According to HISS, ZrSnO<sub>4</sub> (Cmmm) (at 2 GPa) has a calculated band gap E<sub>g</sub> of 5.1 eV. At the DD-PBE0 level, SnPbGe<sub>4</sub>S<sub>2</sub>Te<sub>4</sub> (Cm) shows a calculated band gap E<sub>g</sub> of 0.7 eV. According to HSE06 hybrid DFT, NbAs (I4<sub>1</sub>md) (+2% biaxial strain in the (110) plane) has a calculated band gap E<sub>g</sub> of 0.0 eV. Experiment gives unstrained NbAs (I41md) a band gap of 0 eV (metallic, no gap). According to HSE06 hybrid DFT, Ba3SrNb2O9 (P-3m1) (-3% biaxial strain in the (10-10) plane) has a calculated band gap E<sub>g</sub> of 4.4 eV. According to HSE03+SOC, YTi2N3 (P-3m1) (on the lattice of YZr2N3) has a calculated band gap E<sub>g</sub> of 0.0 eV. At the r2SCAN meta-GGA level, Sc<sub>2</sub>AlN<sub>3</sub> (Pmmn) shows a calculated band gap E<sub>g</sub> of 0.8 eV. At the HSE06 hybrid DFT level, Hf<sub>4</sub>Au<sub>4</sub>InGa<sub>3</sub> (P-43m) (at 2 GPa) shows a calculated band gap E<sub>g</sub> of 0.8 eV. At the optB88-vdW level, MgZn<sub>2</sub>O<sub>3</sub> (Imm2) shows a calculated band gap E<sub>g</sub> of 1.6 eV. When MgZn2O3 (alloy, P63mc) is measured, the band gap is 3.99 eV (film, optical transmission). According to GGA-PBEsol, BaCO3 (R3m) (-1% biaxial strain in the (0001) plane) has a calculated band gap E<sub>g</sub> of 4.5 eV. At the HSE06 hybrid DFT level, rock-salt ScSe (Fm-3m) (+2% biaxial strain in the (001) plane, other dimensions held) shows a calculated band gap E<sub>g</sub> of 0.0 eV. At the DFT-LDA level, Hg6SSe4Te (P3m1) shows a calculated band gap E<sub>g</sub> of 0.0 eV. At the HSE06 hybrid DFT level, Zn<sub>3</sub>SSe<sub>2</sub> (Cmc2<sub>1</sub>) shows a calculated band gap E<sub>g</sub> of 2.9 eV.